DFT results

formula  symmetry  case  expt.  method  remark  result
Au1 In1 Pd1 Sn1  P3m1, trigonal  -  -  PET-MAD-S 1.6 (machine-learned potential)  -  shear modulus (Hill average) 23.57 GPa; Young's modulus (Hill average) 64.99 GPa; elastic constant C11 113.5 GPa; elastic constant C12 96.43 GPa; elastic constant C13 56.93 GPa; elastic constant C33 157.1 GPa
Co1 Ir2 Ru3  P-3m1, trigonal  -  -  PET-OMat-S (machine-learned potential)  -  elastic constant C44 155.9 GPa; Poisson's ratio (Hill average) 0.236; longitudinal speed of sound in a polycrystal 5.848 km/s; transverse speed of sound in a polycrystal 3.437 km/s; elastic Debye temperature 474.5 K
O5 Ta2  I4/mmm, tetragonal  -  O5 Ta2 (phase not stated): band gap = 4.2 eV (300 K)  PBEsol0  -  calculated band gap 3.78 eV
Bi3 Ga2 In1  I-4m2, tetragonal  +3% isotropic strain within the (001) plane  -  GGA-PBEsol  -  density of states within about 0.2 eV of the Fermi level 0.160 states/eV per atom
Ge1 N8 Si3 Sn2  Pm, monoclinic  -  -  SevenNet-l3i5 (machine-learned potential)  -  volume 12.9 Å³/atom
Ga5 In3 Se7 Te1  Cm, monoclinic  +2.4% isotropic strain within the (100) plane  -  PBE+D3(BJ)  -  lattice constant a 32.95 Å; lattice constant b 3.994 Å; lattice constant c 6.925 Å; density 5.117 g/cm³; mean distance to the nearest neighbour 2.538 Å; shortest distance from Te to its first shell of neighbours 2.657 Å
rock-salt CrN  Fm-3m, cubic  -  CrN (Fm-3m): highest zone-centre phonon = 403 cm⁻¹ (film, 300 K, far-infrared ellipsometry)  LDA  not the ground state; doubtful; without LO-TO splitting  top optical phonon 290 cm-1
w-AlN  -  +1.6% isotropic strain within the (10-10) plane  unstrained AlN (P63mc): volume = 10.43 Å³/atom (diffraction)  PET-MAD-S 1.6+D3(BJ) (machine-learned potential)  -  volume 10.5 Å³/atom